DFT results

## L10 iron palladium, at 5 gigapascals
DFT (PBEsol) results
magnetic moment: 1.60 μB/atom
measured: FePd (alloy, Fm-3m) at ambient pressure: saturation moment per atom 1.685 μB (magnetic induction)

## LaTi$_{2}$SbO$_{6}$ [No. 8], at 4 gigapascals
DFT (PBEsol) results
lattice parameter a: 5.671 Å
b: 5.412 Å
lattice parameter c: 7.816 Å
density ρ: 6.298 g/cm^3
average nearest-neighbour interatomic distance: 2.006 Å
shortest Sb–neighbor distance in the first coordination shell: 2.210 Å